First-principles data

Within DFT-r2SCAN, AcCuPb (space group P6_3/mmc) is found to have a V/N of 28.2 Å3/atom.

PbSbF5 (space group Imm2) was studied in r²SCAN+rVV10, where its V/N equals 16.0 Å3/atom.

CaZn2Sb2 (space group P-3m1) was studied in r²SCAN+rVV10, where its V/N equals 25.1 Å3/atom. Experimentally, it has a volume of 25.50 Å³/atom (diffraction).

Within DFT-r2SCAN, Nb3Si2 (space group P4/mbm) is found to have a V/N of 15.9 Å3/atom.

Li2Rh2Se3S (space group P3m1) was studied in r²SCANh, where its V/N equals 17.4 Å3/atom.

CaP2O6 (space group P1) was studied in DFT-r2SCAN, where its V/N equals 16.1 Å3/atom. As measured, CaP2O6 (Cc) has a volume of 12.78 Å³/atom (273 K, diffraction).

Na2ZrCl6 (space group P2_12_12_1) was studied in r²SCAN+rVV10, where its V/N equals 25.7 Å3/atom.

Cs2BiH (space group Cmcm) was studied in DFT-r2SCAN, where its V/N equals 51.2 Å3/atom.